[HSE06] FeCo3Ge (Cmcm), at 4 GPa: average DOS within approximately ±0.2 eV of the Fermi level = 0.150 states/eV per atom, spin polarisation in the vicinity of the Fermi level = 46.16 %, largest local spin magnetic moment μ_spin = 3.244 μ_B
[HSE06+D3] SnHf2SSe5 (P3m1), -1% isotropic strain within the (0001) plane: strain along the (0001) plane normal = 0.463 %
[EAM (force field)] intermetallic CoNi (Pmma), at a pressure of 10 GPa: V/N = 10.5 Å³/atom
[LDA] intermetallic IrCo2Cu2Al (Imm2), at a pressure of 12 GPa: total magnetic moment per atom = 0.32 μB/atom
[OFR2] scandium antimonide Sc2Sb (P4/nmm): average DOS within approximately ±0.2 eV of the Fermi level = 0.873 states/eV per atom
[PBEsol+SOC] rubidium erbium vanadium oxide Rb3ErV2O8 (P-3m1) (remark: not the ground state): largest local spin magnetic moment μ_spin = 2.738 μ_B, highest atom-resolved orbital moment mL in absolute value = 3.201 μ_B
[HSE06] GaB3N2Sb2 (Pm): calculated E_gap = 0.00 eV
[r²SCAN] Sn4PbSe5 (I4/m), +1.2% uniaxial strain along [100]: strain energy per atom = 1.094 meV/atom, uniaxial tensile stress (negative in compression) = 1.080 GPa
[B3PW91] C6F8O4 (P-1), +3% strain along [100], no Poisson relaxation: calculated E_gap = 4.82 eV
[MACE-MPA-0 (machine-learned potential)] intermetallic La2Pd2Ag (Cmmm): V/N = 25.1 Å³/atom
[PBEsol] niobium(V) oxide (Nb2O5) (Pnma): median ħω of optical transitions = 6.871 eV
[r²SCAN] PbZr4SiN2 (P2/m) (remark: without LO-TO splitting): top zone-centre optical mode = 536 cm-1
[revTPSS] Ni2CuSn (Fm-3m): calculated E_gap = 0.00 eV
[r²SCAN] LuBiH2O2S2 (Pm): V/N = 16.0 Å³/atom
[r²SCAN] Ni2Pd2TiZr2As4 (Pm), +3% isotropic strain within the (001) plane: unit cell dimension a = 6.654 Å, unit-cell parameter b = 3.952 Å, unit-cell edge length c = 7.207 Å, mass per unit volume = 7.539 g/cm^3, mean nearest-neighbour distance = 2.481 Å, shortest Ni nearest-neighbour distance = 2.376 Å
[HSE06] intermetallic MgPd6In (P4/mmm): Voigt-Reuss-Hill Poisson ratio ν_VRH = 0.424, longitudinal sound velocity vl (polycrystalline) = 4.077 km/s, polycrystalline shear wave velocity = 1.481 km/s, Debye temperature derived from elastic moduli = 200.1 K
[vdW-DF3-opt1] intermetallic NbPt3 (I4/mmm), +1.2% isotropic strain within the (001) plane (remark: doubtful: the average over energy may be far from the value at the Fermi level itself, and can even change the other way): average DOS within approximately ±0.2 eV of the Fermi level = 0.513 states/eV per atom
[HSE06+BSE] magnesium tin sulfide Mg2SnS4 (I-42m), +1.2% isotropic strain within the (100) plane: EB of the lowest-lying direct exciton = 0.642 eV, photon energy of the first optically allowed exciton resonance = 3.028 eV, n_BSE(589 nm) = 2.334
[r²SCAN] magnesium silver bismuth antimonide Mg4Ag4Bi3Sb (I4mm): bulk elastic modulus = 55 GPa
[HISS] plutonium germanide PuGe2 (P6/mmm) (remark: not the ground state): average DOS within approximately ±0.2 eV of the Fermi level = 0.448 states/eV per atom, spin polarisation in the vicinity of the Fermi level = -3.36 %, largest local spin magnetic moment μ_spin = 4.901 μ_B
[PBEsol+DMFT] intermetallic MnFe (Cmmm): maximum PM-phase persistent d-shell moment = 0.775 μ_B, max. instantaneous d moment = 2.198 μ_B, quasiparticle mass enhancement 1/Z = 1.946
[PET-OMAD-S (machine-learned potential)] Cu4Cd3GeBi4 (P-43m): Voigt–Reuss–Hill shear modulus = 16.40 GPa, polycrystalline Young's modulus (Hill) = 45.49 GPa, stiffness matrix element C11 = 98.51 GPa, stiffness matrix element C12 = 51.24 GPa, stiffness matrix element C44 = 12.79 GPa, Voigt-Reuss-Hill Poisson ratio ν_VRH = 0.387
[HSE06] SnGeO3 (P-31m): calculated minimum direct energy gap = 2.458 eV, median ħω of optical transitions = 7.483 eV
[PBEsol] L10 PtCo, -1.5% isotropic strain within the (001) plane: average DOS within approximately ±0.2 eV of the Fermi level = 1.021 states/eV per atom, Fermi velocity averaged over the Fermi surface = 4.048 10⁵ m/s, spin polarisation in the vicinity of the Fermi level = -60.97 %, largest local spin magnetic moment μ_spin = 1.830 μ_B, average in-plane normal stress (+ tensile, − compressive) = -6.914 GPa; vs measured: PtCo (P4/mmm): ordered moment = 1.7 μB (for Co, on a powder)
[PET-OMat-S (machine-learned potential)] ilmenite-type zinc metatitanate (R-3): stiffness matrix element C44 = 25.91 GPa, Voigt-Reuss-Hill Poisson ratio ν_VRH = 0.375, longitudinal sound velocity vl (polycrystalline) = 6.779 km/s, polycrystalline shear wave velocity = 3.034 km/s, Debye temperature derived from elastic moduli = 462.4 K
[PBEsol] cadmium zinc oxide CdZn4O5 (Immm), uniaxial strain ε = +1.5% along [010]: calculated minimum direct energy gap = 0.232 eV
[PBEsol] GaNi4Mn4Nb4Si3 (P-43m): formation energy from the elements = -0.30 eV atom⁻¹
[r²SCAN] ZnMg2Se2Te (I-4m2), under +2.25% shear between [100] and [001]: strain energy per atom = 1.019 meV/atom, τ_shear = 0.530 GPa
[r²SCAN] intermetallic PdAuAg2Sn6 (P2), uniaxial strain ε = +1.6% along [100]: calculated E_gap = 0.00 eV
[SCAN] KMoOsO6 (P312), on the lattice of KCrOsO6: total magnetic moment per atom = 0.33 μB/atom
[rSCAN] francium rubidium potassium chloride FrRbK2Cl4 (P2/m): calculated minimum direct energy gap = 5.244 eV
[PBEsol] In2AlAs3 (I4/mmm): V/N = 21.1 Å³/atom